Simulation summary

## trigonal Hf3S2Se2Te2 (P3m1), +5.4% [1-100]/[0001] shear strain
v2-sregTM results
average DOS within approximately ±0.2 eV of the Fermi level: 0.192 states/eV per atom

## hexagonal Al3Pd2Y (P6/mmm), at the lattice parameters of UPd2Al3
WC results
average DOS within approximately ±0.2 eV of the Fermi level: 0.417 states/eV per atom

## triclinic C5H6N2O4 (P-1), at 6 GPa
r²SCAN+D3(BJ) results
atomic volume: 7.5 Å³ per atom
experiment: C5H6N2O4 (P-1) at ambient pressure: volume 9.88 Å³/atom (293 K, diffraction)

## rhombohedral C3Ti2V2 (R3m), biaxially strained by -1% in the (0001) plane
DFT-r2SCAN results
atomic volume: 10.5 Å³ per atom

## orthorhombic GaIn4P6Sc (Pmm2)
DFT-HSE06 results
theoretical lowest direct band-gap energy E_dir: 1.852 eV

## tetragonal Fe8Hg (I4/mmm)
PET-OMat-S (machine-learned potential) results
VRH shear modulus G: 56.03 GPa
VRH Young's modulus: 147.4 GPa
stiffness matrix element C11: 172.1 GPa
stiffness matrix element C12: 119.4 GPa
stiffness matrix element C13: 110.1 GPa
stiffness matrix element C33: 174.3 GPa

## cubic Al2OSc6 (Fm-3m)
vdW-DF2 results
νH: 0.258
longitudinal sound velocity vl (polycrystalline): 6.517 km s⁻¹
polycrystalline shear wave velocity: 3.722 km s⁻¹
elastic Debye temperature θD: 455.5 K

## Sr2ErPt4Ga3 (P-4m2)
PET-OMat-S (machine-learned potential) results
atomic volume: 21.7 Å³ per atom